Pr3Co13B2 (P6/mmm): theory against experiment

Lattice constant c. Calculations give 10.73 Å with DFT-PBE. In the lab it is 10.685 Å and 10.853 Å (298 K).

Lattice constant a. Calculations give 5.093 Å with DFT-PBE. Experiment gives 5.067 Å (298 K).